With rVV10, we obtain for GeBiSbSe4 [R3m, #160] a cell volume per atom of 28 Å³ per atom.

Calculations on TlCu2TaS4 (thallium copper tantalum sulfide) [Ama2, #40] with HSEsol yield a calculated Eg (direct) of 2.581 eV.

With PBEsol+U, we obtain for VP2O7 [P21, #4] (+2.4% equibiaxial strain in (100)) a calculated VBM–CBM gap of 1.5 eV.

With rev-vdW-DF2, we obtain for PbHgS2 (lead mercury sulfide) [R3m, #160] a calculated density of 6.402 g cm⁻³, an average nearest-neighbour interatomic distance of 2.645 Å, an a of 4.247 Å, a lattice constant c of 23.51 Å and an average nearest-neighbor distance at the 4-coordinate Hg site of 2.591 Å.

Calculations on an atomically thin sheet of Zr2SSe2Te (biaxially strained in plane by +2%) with r²SCAN yield a valence band maximum below the vacuum level of 5.3 eV.

Calculations on Pb3Se2Te [P-3m1, #164] (-0.75% equibiaxial strain in (0001)) with MACE-MPA-0 (machine-learned potential) yield a total energy per atom referenced to zero strain of 0.651 meV per atom and a mean in-plane stress σ∥ (positive = tensile) of -0.438 GPa.

With r²SCAN, we obtain for YSc2InN4 (yttrium scandium indium nitride) [I4/mmm, #139] an elastic stiffness constant C33 of 339.3 GPa, an elastic stiffness constant C44 of 135.1 GPa, a νH of 0.230, an aggregate compressional wave velocity VP of 7.886 km s⁻¹, a S-wave velocity of the polycrystalline material of 4.670 km s⁻¹ and a Debye temperature from elastic constants of 661.9 K.

Calculations on Hf2NP [R-3m, #166] with PET-OMat-S (machine-learned potential) yield a cell volume per atom of 15 Å³ per atom.

With LDA, we obtain for In2Al2SbPAs2 [P1] (P1 order with 67% unlike pairs) a directional harmonic mean hole mass ⟨1/mh*⟩⁻¹ of 0.391 m₀.

Calculations on chalcopyrite CdSiAs2 [I-42d] (+1.5% biaxial strain in the (001) plane) with PET-OMat-S+D3(BJ) (machine-learned potential) yield a cell volume per atom of 24 Å³ per atom.

With PBE, we obtain for DyMn3P3 (dysprosium manganese phosphide) [Pnma, #62] an a of 11.07 Å, a unit-cell parameter b of 3.704 Å and a lattice constant c of 10.91 Å.

Calculations on PbZnS2 (lead zinc sulfide) [R-3m, #166] with PBE (remark: doubtful: the gap is so narrow that the bands may be inverted) yield a directional harmonic mean hole mass ⟨1/mh*⟩⁻¹ of 0.299 m₀.

Calculations on Pt4Ni4Ge3Si5 [Pm] with PBEsol yield a calculated VBM–CBM gap of 0.0 eV.

Calculations on ZrAg intermetallic [P4/nmm, #129] (keeping the TiAg lattice) with MACE-MPA-0 (machine-learned potential) (remark: without LO-TO splitting) yield a highest Γ-point phonon frequency of 257 cm^-1.

With PBEsol, we obtain for CuSnF6 [R-3] a DOS near EF (about ±0.2 eV) of 0.509 states/eV per atom, a spin polarization near EF of -100 % and a maximum site-projected spin moment of 0.768 μB.

With r²SCAN, we obtain for WGeO4 [Pnna, #52] a formation energy from the elements of -1.9 eV per atom.

With PBE, we obtain for an atomically thin sheet of In2GaSb3Se9 a calculated Eg (direct) of 0.969 eV.

With LDA, we obtain for an atomically thin sheet of BiI3 (bismuth triiodide) a calculated Eg (direct) of 2.571 eV.

With r²SCAN, we obtain for CsTiOSe [Pmm2] (on the lattice of RbTiOSe) a net magnetization of 0.3 μB/atom.

Calculations on CoFe intermetallic [Amm2, #38] (+2.4% equibiaxial strain in (100)) with EAM (force field) yield a cell volume per atom of 12 Å³ per atom. In the lab, unstrained CoFe (Pm-3m) shows a volume of 11.66 Å³/atom (diffraction).

Calculations on CoNi2TeO6 [R3, #146] ([11-20]–[0001] shear strain: +3%) with PBE yield a maximum site-projected spin moment of 2.541 μB and a stress in shear of 1.805 GPa.

Calculations on ordered Cd0.5Hg0.5Se [P-4m2, #115] with PET-OMat-S (machine-learned potential) yield an elastic stiffness constant C44 of 20.93 GPa, a νH of 0.350, an aggregate compressional wave velocity VP of 3.081 km s⁻¹, a S-wave velocity of the polycrystalline material of 1.480 km s⁻¹ and a Debye temperature from elastic constants of 158.8 K.

With PBEsol, we obtain for Al4PSbAs2 [I-4, #82] (+1.6% equibiaxial strain in (001)) a softest optical mode frequency at q = 0 (negative if unstable) of 89.66 cm^-1.

Calculations on NbTiMo2 intermetallic [Fm-3m, #225] with PBE (remark: doubtful: it includes the strain energy of another functional's geometry) yield a formation energy from the elements of -0.1 eV per atom.

With PET-MAD-S 1.6 (machine-learned potential), we obtain for Pb3Si5Ge8 [Pmm2] (remark: without LO-TO splitting) a highest Γ-point phonon frequency of 379 cm^-1.

With PBEsol, we obtain for CdZnSSe [Pmc21, #26] (uniaxially strained by +2.4% along [010]) a distance from Cd to its farthest first-shell neighbor of 2.617 Å and an average transverse strain of -0.804 %.

Calculations on WSe3 (tungsten triselenide) [P4/ncc, #130] (-1.5% equibiaxial strain in (001)) with r²SCAN+rVV10 yield a calculated VBM–CBM gap of 0.5 eV.

Calculations on ordered Ga0.75Al0.25As [Cm, #8] (uniaxially strained by +1.5% along [001]) with GFN1-xTB (tight binding) yield a cell volume per atom of 24 Å³ per atom.

With PBEsol, we obtain for MgLi intermetallic [Pm-3m, #221] (keeping the MgAg lattice) an elastic stiffness constant C44 of 35.75 GPa.

Calculations on VPtS2Se2 [P-3m1, #164] (+1.6% equibiaxial strain in (0001)) with PBE+D3(BJ) yield a net magnetization of 0.2 μB/atom.

With PBE, we obtain for TiTaAl6 intermetallic [C2/m, #12] a DOS near EF (about ±0.2 eV) of 0.319 states/eV per atom.

Calculations on CdZrCSe [P3m1, #156] (uniaxially strained by +1% along [0001]) with PBE yield a softest optical mode frequency at q = 0 (negative if unstable) of 72.39 cm^-1.